DFT results

Experimentally, FeLaO3 (orthorhombic perovskite, Pnma) has a saturation moment per atom of 0.0088 μB (single crystal, in a saturating field, weak ferromagnetic moment of canted antiferromagnet). With HSE03, we obtain for rhombohedral FeLaO<sub>3</sub> (space group R-3c) (spins ferromagnetic) a magnetic moment per atom of 1.00 Bohr magnetons per atom.

Calculations on Pb2ZrTiO6 (space group P4/mmm) with PBEsol yield a hole effective mass m<sub>h</sub>* harmonically averaged over directions of 0.433 m₀.

With revPBE, we obtain for hexagonal close-packed Zr (+0.5% uniaxial strain along [0001]) a N(E) within ~0.2 eV of E<sub>F</sub> of 1.027 states/eV per atom and an average Fermi velocity of 2.876 10⁵ m/s.

Calculations on the Hg-Y compound HgY (space group Pm-3m) (on the lattice of MgY) with revPBE yield a N(E) within ~0.2 eV of E<sub>F</sub> of 1.036 states/eV per atom and an average Fermi velocity of 3.689 10⁵ m/s.

With PBEsol, we obtain for the indium lithium oxide InLiO (space group P-42m) a formation energy from the elements of -0.96 eV atom⁻¹.

Calculations on the nickel silicide NiSi (space group P2<sub>1</sub>3) (on the lattice of IrSi) with PBEsol yield a N(E) within ~0.2 eV of E<sub>F</sub> of 0.402 states/eV per atom.

Calculations on the magnesium zinc oxide MgZn<sub>2</sub>O<sub>3</sub> (space group P3m1) (on the lattice of CdZn2O3) with PBEsol yield an elastic tensor component C<sub>13</sub> of 40.65 GPa, an elastic tensor component C<sub>33</sub> of 163.8 GPa, an elastic tensor component C<sub>44</sub> of 41.10 GPa, a ν<sub>VRH</sub> of 0.261, a speed of sound (longitudinal, polycrystalline) of 5.886 km s⁻¹ and a S-wave velocity of the polycrystalline material of 3.346 km s⁻¹.

Calculations on MoSi2-type AlAu<sub>2</sub> (at 4 GPa) with PBEsol (remark: without LO-TO splitting) yield a highest phonon wavenumber at q = 0 (without LO–TO splitting) of 216 cm^-1.

With HSE06@PBE, we obtain for GeSi<sub>4</sub>Sn (space group Imm2) a calculated E<sub>g</sub> of 0.84 eV.

With MACE-MPA-0 (machine-learned potential), we obtain for Li<sub>2</sub>MgO<sub>6</sub>Si<sub>2</sub> (space group R-3) an atomic volume of 10.7 Å³/atom.

With PBE, we obtain for the zirconium tungsten nitride ZrWN<sub>2</sub> (space group P-6) an atomic volume of 11.9 Å³/atom.

Calculations on the hafnium zirconium molybdenum nitride HfZrMoN<sub>3</sub> (space group P3m1) with BLYP (remark: doubtful: it includes the strain energy of another functional's geometry) yield a formation energy from the elements of -1.32 eV atom⁻¹.

Calculations on AlAsIn<sub>2</sub>Sb<sub>2</sub> (space group P3m1) (-1.2% biaxial strain in the (0001) plane) with PET-MAD-S 1.6 (machine-learned potential) yield a lowest zone-center optical phonon frequency (negative if imaginary) of 33.47 cm^-1.

With PBE, we obtain for CHfNNb (space group R3m) (+4.5% biaxial strain in the (0001) plane) a N(E) within ~0.2 eV of E<sub>F</sub> of 0.365 states/eV per atom and an average Fermi velocity of 6.438 10⁵ m/s.

Calculations on the zinc manganese telluride ZnMnTe<sub>2</sub> (space group Pmmm) (on the lattice of CdMnTe2) with LAK yield a N(E) within ~0.4 eV of E<sub>F</sub> of 0.208 states/eV per atom and a maximum local spin moment of 4.311 Bohr magnetons.

With PW91, we obtain for ordered Ta<sub>0.5</sub>Nb<sub>0.5</sub>Sb (space group Imm2) a calculated E<sub>g</sub> of 0.00 eV.

With HSE06@PBE, we obtain for ordered SnGe<sub>0.5</sub>Si<sub>1.5</sub>N<sub>4</sub> (space group Pm) a calculated E<sub>g</sub> of 3.39 eV.

Calculations on FeBO3 (space group R-3c) (on the lattice of ScBO3) with AM05 yield a magnetic moment per atom of 1.00 Bohr magnetons per atom.

Experimentally, unstrained Pt2Si (I4/mmm) has a volume of 15.49 Å³/atom (diffraction). Calculations on β-Pt<sub>2</sub>Si (+2.4% biaxial strain in the (0001) plane) with MACE-MPA-0 (machine-learned potential) yield an atomic volume of 15.0 Å³/atom.

Calculations on the indium aluminum nitride In<sub>2</sub>AlN<sub>3</sub> (space group Imm2) with HSE06@PBE yield a calculated E<sub>g</sub> of 1.58 eV.

Calculations on the Pd-Ni-Cd compound Pd<sub>2</sub>NiCd (space group Pmm2) (on the lattice of Pd2NiZn) with PBE yield a calculated E<sub>g</sub> of 0.00 eV.

Calculations on ordered Ge<sub>2.5</sub>Si<sub>0.5</sub>N<sub>4</sub> (space group F-43m) with PBE+D2 yield an average electron effective mass of 0.39 m₀.

Calculations on inverse Heusler CoMn<sub>2</sub>Si with PBE yield an elastic tensor component C<sub>12</sub> of 179.0 GPa, an elastic tensor component C<sub>44</sub> of 151.9 GPa, a maximum local spin moment of 2.529 Bohr magnetons, a ν<sub>VRH</sub> of 0.297, a speed of sound (longitudinal, polycrystalline) of 6.906 km s⁻¹ and a S-wave velocity of the polycrystalline material of 3.713 km s⁻¹.

In the lab, AlN (F-43m) shows a band gap of 5.34 eV (zincblende). Calculations on the aluminum nitride AlN (space group F-43m) with GW (G₀W₀@LDA) yield a calculated E<sub>g</sub> of 4.85 eV.